First-principles data

formula	symmetry	case	expt.	theory	result
PdAl$_3$	No. 11	-	-	r2SCAN	formation energy -0.46 eV/atom
LaBiO$_3$	No. 161	-	-	the Bethe-Salpeter equation (on r2SCAN's bands)	binding energy of the lowest singlet exciton by the Bethe-Salpeter equation 0.528 eV; height of the first bright exciton above the lowest singlet 0.000 meV; separation of the lowest singlet from the first that isn't dark 0.000 meV; total oscillator strength of the first bright exciton 1.18 per nm³; best-polarised oscillator strength of the first bright exciton 1.8 per nm³
Tm2MoAl3	R-3m	-	-	r2SCAN	density 7.33 g/cm³; energy above competing phases 5 meV/atom; states at Fermi level 0.61 per eV per atom
diselenium pentoxide (Se$_2$O$_5$)	No. 14	-	volume = 15.85 Å³/atom (diffraction)	r2SCAN+rVV10	volume 15.2 Å³/atom
LiTi$_3$Rh$_4$	No. 166	-	-	r2SCAN	bulk modulus 177 GPa
Nb$_3$WMo$_6$	No. 11	(0 0 1) facet	-	r2SCAN	surface energy 3.19 J/m2
matlockite-type strontium chloride fluoride	-	(0 0 1) facet, atoms: as cut	-	band alignment in G0W0 (on r2SCAN's bands)	ionisation energy by G0W0 9.86 eV; electron affinity by G0W0 0.62 eV
W(N3)6	P-3	-	-	HSE06	computed least direct gap 2.73 eV
disodium peroxide (Na$_2$O$_2$)	No. 189	-	volume = 12.40 Å³/atom (diffraction)	HSE06	volume 12.3 Å³/atom
As$_8$Se$_3$	No. 166	-	-	r2SCAN+D4	elongation of the equilibrium shape 1; flatness of the equilibrium shape 2.97; share of the equilibrium shape on its main form of face 60 %; mean surface energy of the equilibrium shape 0.31 J/m²; formation energy of a 5 nm particle 0.032 eV per atom; sphericity of the equilibrium shape 0.75
indium(II) sulfide (InS)	No. 194	-	InS (Pnnm): formation enthalpy = -138.1 kJ/mol, or -0.7157 eV/atom (298.15 K)	vdW-DF3-opt2	formation energy -0.55 eV/atom
HgZn$_3$Se$_4$	No. 31	-	-	the study of doping limits (r2SCAN+rVV10, against HSE06's band edges)	n-type doping limit below the conduction-band bottom 0.067 eV; p-type doping limit above the valence-band top -0.43 eV
Zn3BeO4	I-42m	neutral Zn vacancy	-	r2SCAN	change of the net moment by a vacancy 2 μB
LiSr2ReN4	P21/m	-	-	r2SCAN+rVV10	computed band gap 2.18 eV
KP$_3$O$_8$	No. 62	(0 1 0) facet	-	r2SCAN	surface energy 0.22 J/m2
γ-Ni$_2$Zn$_{11}$	-	-	-	r2SCAN	shear modulus 55 GPa; Young's modulus 142 GPa